DFT results

rVV10 predicts that ordered W$_{0.25}$Mo$_{0.75}$S$_{2}$ (space group P$\bar{6}$m2) has a density of 5.431 g/cc, a ⟨d$_{NN}$⟩ of 2.437 angstrom, a lattice constant a of 3.215 angstrom, a unit-cell edge length c of 24.88 angstrom and a S-site bond length averaged over the 3 nearest neighbours of 2.437 angstrom. RPBE gives ordered LiGa$_{0.5}$Al$_{0.5}$O$_{2}$ (space group C2/m) (remark: doubtful) a m$_{h}$* (harmonic average over directions) of 1.232 m0. GGA-PBEsol predicts that rocksalt PbTe has a calculated E$_{g}$ (direct) of 0.611 eV. Experimentally, PbTe (Fm-3m) has a smallest direct gap of 0.32 eV (rocksalt, 300 K, direct). r²SCAN gives AsBiNiO$_{5}$ (space group P$\bar{1}$) a max. atomic spin moment m$_{s}$ of 1.700 μ_B. GGA-PBE predicts that In2AsSb (space group P3m1) has a K$_{0}$ of 41 GPa. PET-OMat-S (machine-learned potential) predicts that Co$_{2}$Mo (space group Fd$\bar{3}$m) (biaxial ε$_{∥}$ = -1.2%, (001) plane) has an E$_{strain}$ of 4.512 meV per atom and a direction-averaged in-plane stress σ$_{ip}$ (positive for tension) of -5.181 GPa. GGA-PBEsol predicts that MgO$_{8}$Ta$_{2}$Zr (space group P2) (remark: doubtful) has an effective mass of electrons of 1.29 m0. GGA-PBE gives Sr3MgNb2O9 (space group P-3m1) (+1% uniaxial strain along [11-20]) a cell volume per atom of 13.2 Å3/atom. GGA-PBE gives ordered Sn$_{0.6}$Ge$_{0.2}$Si$_{0.2}$ (space group R3m) (-3% equibiaxial strain in (0001), other strain components zero) a direction-averaged in-plane stress σ$_{ip}$ (positive for tension) of -3.956 GPa. GGA-PBE gives GeSi4C5 (space group Cm) a lattice constant a of 10.38 angstrom, a b-axis length of 3.129 angstrom, a unit-cell edge length c of 7.664 angstrom, a density of 3.758 g/cc, a ⟨d$_{NN}$⟩ of 1.901 angstrom and a conventional unit cell angle β of 119.5 °. LDA predicts that fcc Cu has a cell volume per atom of 10.8 Å3/atom. As measured, it has a volume of 11.81 Å³/atom (diffraction). MACE-MPA-0 (machine-learned potential) gives ScCo3C (space group Pm-3m) a K$_{0}$ of 174 GPa.